Computed values

| compound | space group | system | experiment | method | remark | result |
|---|---|---|---|---|---|---|
| ordered Sn₀.₅Si₀.₁₂₅Ge₀.₃₇₅ | R3m, No. 160 | -1.5% uniaxial deformation along [0001] | - | r²SCAN | - | volume per atom 28.2 Å³ per atom |
| Al₃B₃Sb₄As₂ | P3m1, No. 156 | - | - | LDA | doubtful: it includes the strain energy of another functional's geometry | ΔHf 0.23 eV/atom |
| Hf₂TiLiO₆ | I4/m, No. 87 | - | - | LDA | doubtful: it includes the strain energy of another functional's geometry | ΔHf -2.96 eV/atom |
| Pd₂Co₇La₃ | R3̄m, No. 166 | - | - | PET-OMat-S (machine-learned potential) | - | ΔHf -0.14 eV/atom |
| CSi₇ | R3̄m, No. 166 | - | - | PBEsol | - | volume per atom 18.4 Å³ per atom |
| SnCaSr₂O | P4/mmm, No. 123 | in the Sr₂PbSnO lattice | - | LDA | - | theoretical electronic band gap 0.00 eV |
| CdGa2SiO6 | P-6m2 | on the lattice of ZnGa2SiO6 | - | r²SCAN+D3(BJ) | - | average nearest-neighbor distance ⟨dNN⟩ 1.812 Å; average Cd-site bond length (3 nearest neighbors) 1.805 Å |
| Al₂Ru | Fddd, No. 70 | - | band gap = 0.3 eV (polycrystal, 95% dense, Arrhenius fit of resistivity above 500 K) | HSE06 | - | theoretical electronic band gap 0.59 eV |
| In₇NP₆ | R3m, No. 160 | - | - | PET-OMat-S (machine-learned potential) | - | volume per atom 24.9 Å³ per atom |
| ordered In₀.₁₂₅Ga₀.₈₇₅Te₀.₂₅Se₀.₇₅ | P3m1, No. 156 | +2.4% (0001) biaxial strain | - | HSE06+D3 | - | a 3.959 Å |
| Ge₃SeTe₂ | I4/mmm, No. 139 | - | - | MGGAC | - | theoretical electronic band gap 0.17 eV |
| orthorhombic-I zirconia | Pbca, No. 61 | +0.8% (001) biaxial strain | unstrained ZrO2 (P21/c): volume = 11.73 Å³/atom (298 K, diffraction) | PET-OMAD-S (machine-learned potential) | - | volume per atom 11.2 Å³ per atom |
| iron diboride | P6/mmm, No. 191 | in the AlB₂ lattice | - | r²SCAN | - | K0 189 GPa |
| In₂Cu₂NiAuHf₂ | P4̄m2, No. 115 | - | - | PBEsol | - | K0 148 GPa |
| ordered Ta₃Te₁.₅S₀.₅ | Amm2, No. 38 | at 4 GPa | - | r²SCAN+D3(BJ) | doubtful | DOS near EF (about ±0.2 eV) 0.592 states/eV per atom |
| AlLuH₆ | R3̄m, No. 166 | at 2 GPa | - | optPBE-vdW | doubtful | hole conductivity effective mass (directional harmonic mean) 0.465 m_0 |
| 27H-silicon carbide | - | -0.5% uniaxial deformation along [112̄0] | unstrained SiC (24-layer polytype, R3m): volume = 10.37 Å³/atom (diffraction) | HSE06 | - | volume per atom 10.2 Å³ per atom |
| Nb₅TaC₃S₆ | Cm, No. 8 | - | - | rVV10 | - | volume per atom 16.3 Å³ per atom |
| Heusler AlCu₂Ti | - | +1.2% (111) biaxial strain | - | HSE06 | - | DOS near EF (about ±0.2 eV) 0.315 states/eV per atom; Fermi-surface average of vF 6.955 10⁵ m/s |
| chalcostibite copper antimony disulfide | - | -2.4% uniaxial deformation along [010] | unstrained CuSbS2 (Pnma): volume = 20.69 Å³/atom (diffraction) | HSE06 | - | volume per atom 20.7 Å³ per atom |
| Ti₂ScAs | Cmcm, No. 63 | - | - | r²SCAN | - | K0 107 GPa |
| ScZr2In3 | Cmmm | -3.6% biaxial strain in the (010) plane | - | r²SCAN | - | a 4.303 Å; b lattice parameter 13.88 Å; c-axis lattice parameter 4.252 Å; density 7.480 g/cm^3; average nearest-neighbor distance ⟨dNN⟩ 3.024 Å; distance from scandium to the closest atom in its first coordination shell 3.024 Å |
| Rh₂B | Pnnm, No. 58 | at 4 GPa | - | PET-OMAD-S (machine-learned potential) | - | volume per atom 11.5 Å³ per atom |
| hafnium silicon selenide | P4/nmm, No. 129 | - | volume = 18.27 Å³/atom (diffraction) | PET-OMat-S (machine-learned potential) | - | volume per atom 18.4 Å³ per atom |